Simulation summary

Y3RuGa3Ge2 (P-62m) by r2SCAN => lattice parameter along the a axis 6.970 angstrom, lattice parameter c 4.213 angstrom, volumetric mass density 6.765 g cm⁻³, ⟨d_NN⟩ 2.748 angstrom, smallest interatomic separation 2.637 angstrom
Fe4Co5Ni7 (P2/m), Cr substituting for Fe (site 4 of 4), 1 in 8 by r2SCAN => lattice parameter along the a axis 5.034 angstrom, lattice parameter b 4.974 angstrom, lattice parameter c 6.996 angstrom, ⟨d⟩ from the doped site to its 12 NNs 2.512 angstrom, ΔV/V (per-atom volumes) 0.396 %
titanium tin sulfide (TiSnS4) (P222_1, #17) by PBEsol => lattice parameter along the a axis 5.520 angstrom, lattice parameter b 10.04 angstrom, lattice parameter c 5.493 angstrom
BaGa4Al3 intermetallic (P4/mmm, #123), zinc incorporated on the aluminum sublattice (Zn_{Al}) (8-fold site), x_Zn = 4.17% by r2SCAN => lattice parameter along the a axis 4.699 angstrom, lattice parameter c 7.784 angstrom, ⟨d⟩ from the doped site to its 8 NNs 2.636 angstrom, ΔV/V (per-atom volumes) -0.414 %
Ca2Pd3AuSi4 (P-4m2), Cu substituting for Au, 1 in 4 by r2SCAN => lattice parameter along the a axis 4.217 angstrom, lattice parameter c 9.872 angstrom, ⟨d⟩ from the doped site to its 4 NNs 2.407 angstrom, ΔV/V (per-atom volumes) -0.937 %
tantalum chromium carbide (Ta2CrC3) (P-3m1, #164), niobium incorporated on the chromium sublattice (Nb_{Cr}), on 1 of 8 sublattice sites by r2SCAN => lattice parameter along the a axis 3.133 angstrom, lattice parameter c 14.99 angstrom, ⟨d⟩ from the doped site to its 6 NNs 2.207 angstrom, ΔV/V (per-atom volumes) 1.016 %
LiMgPdSn intermetallic (F-43m, #216), indium incorporated on the magnesium sublattice (In_{Mg}), x_In = 12.5% by r2SCAN => lattice parameter along the a axis 6.474 angstrom, ⟨d⟩ from the doped site to its 8 NNs 2.802 angstrom, ΔV/V (per-atom volumes) 0.794 %
Ag2AuSn4 intermetallic (C2/m, #12) by r2SCAN => lattice parameter along the a axis 7.782 angstrom, lattice parameter b 4.472 angstrom, lattice parameter c 10.06 angstrom, volumetric mass density 8.711 g cm⁻³, ⟨d_NN⟩ 2.837 angstrom, mean nearest-neighbour (NN) distance of silver for a coordination number of 8 2.924 angstrom
HgZn5Te6 (R3), Sb substituting for Te (site 2 of 4), 1 in 12 by PBEsol => lattice parameter along the a axis 7.460 angstrom, lattice parameter c 21.47 angstrom, ⟨d⟩ from the doped site to its 4 NNs 2.576 angstrom, ΔV/V (per-atom volumes) -0.471 %
scandium titanium indium carbide (ScTi2InC) (P2/m, #10), tantalum incorporated on the scandium sublattice (Ta_{Sc}), on 1 of 6 sublattice sites by r2SCAN => lattice parameter along the a axis 4.256 angstrom, lattice parameter b 4.256 angstrom, lattice parameter c 4.442 angstrom, ⟨d⟩ from the doped site to its 2 NNs 2.206 angstrom, ΔV/V (per-atom volumes) -0.961 %
BaSr2Ca3 intermetallic (P4/mmm, #123) by r2SCAN => lattice parameter along the a axis 4.757 angstrom, lattice parameter c 13.56 angstrom
Ba5B4O10F2 (C2/c), Si substituting for B (site 2 of 2), 1 in 8 by HSE06 => lattice parameter along the a axis 21.02 angstrom, lattice parameter b 7.050 angstrom, lattice parameter c 8.890 angstrom, ⟨d⟩ from the doped site to its 3 NNs 1.630 angstrom, ΔV/V (per-atom volumes) 2.989 %
Ti5Pt3 intermetallic (P6_3/mcm, #193) by r2SCAN => lattice parameter along the a axis 7.793 angstrom, lattice parameter c 4.963 angstrom
WC-type tantalum mononitride, cadmium incorporated on the tantalum sublattice (Cd_{Ta}), on 1 of 18 sublattice sites by r2SCAN => lattice parameter along the a axis 2.952 angstrom, lattice parameter c 2.881 angstrom, ⟨d⟩ from the doped site to its 6 NNs 2.374 angstrom, ΔV/V (per-atom volumes) 0.970 %
tin zirconium chloride (SnZrCl6) (R-3, #148) by r2SCAN => lattice parameter along the a axis 6.542 angstrom, lattice parameter c 18.16 angstrom
TaNb5Mo6 intermetallic (C2/m, #12) by r2SCAN => lattice parameter along the a axis 7.885 angstrom, lattice parameter b 13.64 angstrom, lattice parameter c 4.557 angstrom
orthorhombic germanium monoselenide, manganese incorporated on the germanium sublattice (Mn_{Ge}), on 1 of 16 sublattice sites by r2SCAN+rVV10 => lattice parameter along the a axis 11.11 angstrom, lattice parameter b 3.815 angstrom, lattice parameter c 4.453 angstrom, ⟨d⟩ from the doped site to its 3 NNs 2.561 angstrom, ΔV/V (per-atom volumes) -0.829 %
inverse Heusler Fe2CoSi (F-43m) by PBEsol => lattice parameter along the a axis 5.533 angstrom [lab value: a = 5.64 Å (polycrystal, 295 K, powder X-ray diffraction)]
RuPdGa2 intermetallic (Fm-3m, #225), cobalt incorporated on the ruthenium sublattice (Co_{Ru}), on 1 of 8 sublattice sites by r2SCAN => lattice parameter along the a axis 6.048 angstrom, ⟨d⟩ from the doped site to its 8 NNs 2.604 angstrom, ΔV/V (per-atom volumes) -0.312 %
SrPdIn4 (P21/m), Ag substituting for Pd, 1 in 4 by r2SCAN => lattice parameter along the a axis 4.600 angstrom, lattice parameter b 7.589 angstrom, lattice parameter c 8.885 angstrom, ⟨d⟩ from the doped site to its 7 NNs 2.853 angstrom, ΔV/V (per-atom volumes) 0.979 %
Ca4Ir intermetallic (Pm-3m, #221), iron incorporated on the iridium sublattice (Fe_{Ir}), on 1 of 8 sublattice sites by r2SCAN => lattice parameter along the a axis 5.610 angstrom, ⟨d⟩ from the doped site to its 6 NNs 2.882 angstrom, ΔV/V (per-atom volumes) 0.818 %
Na2LaSbTe4 (P2/m), Bi substituting for Te (next to 1 La, 3 Na and 2 Sb), 1 in 16 by r2SCAN => lattice parameter along the a axis 7.860 angstrom, lattice parameter b 4.550 angstrom, lattice parameter c 7.978 angstrom, ⟨d⟩ from the doped site to its 6 NNs 3.323 angstrom, ΔV/V (per-atom volumes) 0.886 %
wurtzite InP (P63mc), Au substituting for In, 1 in 18 by r2SCAN => lattice parameter along the a axis 4.144 angstrom, lattice parameter c 6.855 angstrom, ⟨d⟩ from the doped site to its 4 NNs 2.437 angstrom, ΔV/V (per-atom volumes) -1.051 %
radium molybdenum fluoride (RaMoF6) (R-3m, #166), oxygen incorporated on the fluorine sublattice (O_{F}), on 1 of 18 sublattice sites by r2SCAN (remark: doubtful: the cells may differ in a second way, such as a distortion that only some of them made, so their differences needn't come from the stated change) => lattice parameter along the a axis 7.628 angstrom, lattice parameter c 7.511 angstrom, average distance from the dopant site to its nearest neighbor 1.691 angstrom, ΔV/V (per-atom volumes) 0.200 %
magnesium cyanamide (Pnma, #62), oxygen incorporated on the nitrogen sublattice (O_{N}) (site 2 of 2), on 1 of 16 sublattice sites by HSE06 => lattice parameter along the a axis 10.80 angstrom, lattice parameter b 3.264 angstrom, lattice parameter c 4.817 angstrom, average distance from the dopant site to its nearest neighbor 1.301 angstrom, ΔV/V (per-atom volumes) -0.016 %
Nb3Cr intermetallic (Fm-3m, #225), titanium incorporated on the chromium sublattice (Ti_{Cr}), on 1 of 8 sublattice sites by r2SCAN => lattice parameter along the a axis 6.416 angstrom, ⟨d⟩ from the doped site to its 8 NNs 2.847 angstrom, ΔV/V (per-atom volumes) 1.074 %
TaNbC2 (P4/nmm), Hf substituting for Nb, 1 in 8 by r2SCAN => lattice parameter along the a axis 3.170 angstrom, lattice parameter c 8.952 angstrom, ⟨d⟩ from the doped site to its 6 NNs 2.259 angstrom, ΔV/V (per-atom volumes) 0.605 %
YMn2O6 (P-31m) by r2SCAN => lattice parameter along the a axis 4.885 angstrom, lattice parameter c 4.865 angstrom
Ti2Pt2In intermetallic, (100)-cut slab, slab thickness of about 7 Å, surface indexed in the ordered cell by PBEsol => lattice parameter along the a axis 3.105 angstrom, lattice parameter b 7.352 angstrom, ⟨d_NN⟩ 2.622 angstrom, thickness t measured between outermost atomic centres 5.565 angstrom
Ag2BaSiSe2Te2 (Fmm2, #42) by r2SCAN => lattice parameter along the a axis 10.14 angstrom, lattice parameter b 10.72 angstrom, lattice parameter c 8.627 angstrom
nickel indium tin antimonide (Ni6In2SnSb) (Pmm2, #25) by r2SCAN => lattice parameter along the a axis 4.154 angstrom, lattice parameter b 5.144 angstrom, lattice parameter c 7.195 angstrom
BaMgAg2In2 intermetallic (C2/m, #12), strontium incorporated on the barium sublattice (Sr_{Ba}), on 1 of 4 sublattice sites by r2SCAN => lattice parameter along the a axis 8.249 angstrom, lattice parameter b 4.771 angstrom, lattice parameter c 7.996 angstrom, ⟨d⟩ from the doped site to its 14 NNs 3.764 angstrom, ΔV/V (per-atom volumes) -1.567 %